First-principles data

Task: estimate the PET-MAD-S 1.6+D3(BJ) (machine-learned potential) result for AlGaPSb in P-4m2, tetragonal (remark: without LO-TO splitting).
Answer: highest phonon wavenumber at q = 0 (without LO–TO splitting) 403 cm^-1

Experimentally, CrSb2 (Pnnm) has a volume of 22.59 Å³/atom (diffraction).
Task: estimate the HSE06 result for CrSb₂ in I4/mcm, tetragonal.
Answer: volume 22.4 Å3/atom